[LAK] Sn2SSe [R-3m]: cell volume per atom = 28 Å^3/atom
[PET-OMat-S (machine-learned potential)] AlInSc2N4 [P2/m]: formation energy from the elements = -1.1 eV/atom
[revPBE] AlInN2 [P3m1]: CBM effective mass = 0.14 m_0
[DFT (PBE)] AlGaO3 [R3c], -0.8% (0001) biaxial strain: a-axis length = 4.897 Å, unit cell dimension c = 13.40 Å, crystal density = 5.179 g/cm3, average nearest-neighbor distance = 1.892 Å, smallest first-neighbour distance of gallium = 1.928 Å, distance from Ga to its farthest first-shell neighbor = 2.111 Å
[WC] Li2TaTe2 [P-4m2], on the lattice of Li2VTe2: electronic density of states near the Fermi level (within about 0.2 eV) = 1.225 states/eV per atom
[PET-OMAD-S (machine-learned potential)] Ga3N2As [I-4m2], (100) biaxial strain, ε_∥ = -4.5%, ε_⊥ = 0: energy relative to the unstrained structure = 54.85 meV atom⁻¹, average in-plane stress (tensile positive) = -14.86 GPa
[r2SCAN meta-GGA] Zr2SnCaO6 [P4/mmm]: calculated direct band gap = 3.089 eV
[DFT (PBEsol)] Ni3PtFe8 [P-3m1], uniaxial strain ∥ [0001]: +0.75%: cell volume per atom = 12 Å^3/atom
[DFT-LDA] AgK5S3 [P-62m], +1.5% (0001) biaxial strain: calculated band gap = 1.1 eV
[DFT-LDA] ScVZn2 [P4/mmm], no spin: cell volume per atom = 15 Å^3/atom
[r2SCAN meta-GGA] Ta2Cl [C2/m]: electronic density of states near the Fermi level (within about 0.2 eV) = 0.648 states/eV per atom, mean Fermi speed = 4.169 10⁵ m/s
[DFT-LDA] NbS2, sheet: electronic density of states near the Fermi level (within about 0.2 eV) = 0.614 states/eV per atom
[DFT-LDA] Na3HI2 [P4/mmm]: formation energy from the elements = -1.0 eV/atom
[SevenNet-l3i5 (machine-learned potential)] GaCuO2 [P3m1]: C44 = 15.20 GPa
[CHGNet 0.3.0 (machine-learned potential)] GaAs: cell volume per atom = 24 Å^3/atom; vs experimental value: volume 22.59 Å³/atom (diffraction)
[GLLB-SC] Al3P2As [Imm2], +2.4% (001) biaxial strain: calculated direct band gap = 2.601 eV
[rev-vdW-DF2] Sn3CdO4 [P4mm], using the MgSn3O4 cell parameters (remark: doubtful: the gap is so narrow that the bands may be inverted): direction-averaged hole mass m_h (harmonic mean) = 0.769 m_0
[PET-MAD-S 1.6 (machine-learned potential)] In2Ag2SeS3 [C2] (remark: without LO-TO splitting): ω_max(Γ) = 308 cm-1
[r2SCAN meta-GGA] ScBP2 [P-3m1]: a-axis length = 3.294 Å, unit cell dimension c = 12.88 Å, crystal density = 3.231 g/cm3, average nearest-neighbor distance = 2.255 Å
[DFT (PBE)] SnSi5 [P3m1]: cell volume per atom = 23 Å^3/atom
[PET-OMAD-S (machine-learned potential)] Li3PS2Se2 [P21]: bulk modulus = 25 GPa
[DFT (PBEsol)] ZnMgTe2 [P3m1], +1.5% (11-20) biaxial strain: cell volume per atom = 31 Å^3/atom
[MACE-MPA-0 (machine-learned potential)] MgZn5O6 [Cm], -2% uniaxial strain along [100]: energy relative to the unstrained structure = 1.749 meV atom⁻¹, tension-positive uniaxial stress = -2.242 GPa
[WC] CrI2, sheet (remark: doubtful): CBM effective mass = 1.06 m_0
[DFT (PBEsol)] ZnCd2SeTe2 [Imm2], +2% (100) biaxial strain: energy relative to the unstrained structure = 5.587 meV atom⁻¹, average in-plane stress (tensile positive) = 1.556 GPa
[optB88-vdW] HfSnS4 [Cmmm], +0.75% uniaxial strain along [100]: calculated band gap = 0.0 eV
[LAK] SnGaSr [P63/mmc] (remark: doubtful: it includes the strain energy of another functional's geometry): formation energy from the elements = -0.5 eV/atom
[PBE+D3(BJ)] PtSnS2Se2 [Pm], uniaxial strain ∥ [010]: +1.2%: calculated band gap = 0.0 eV
[DFT-LDA] Pb2TiZr [Pmma]: a-axis length = 8.280 Å, cell length b = 4.117 Å, unit cell dimension c = 5.038 Å, crystal density = 10.71 g/cm3, average nearest-neighbor distance = 2.920 Å
[PBEsol0] ZrHfGe2O8 [Cm]: calculated direct band gap = 6.141 eV
[DFT (PBE)] MoTi [Cmmm]: cell volume per atom = 16 Å^3/atom
[MS2] Ta3SiC4 [P-43m], uniaxial strain ∥ [001]: +3%: electronic density of states near the Fermi level (within about 0.2 eV) = 0.541 states/eV per atom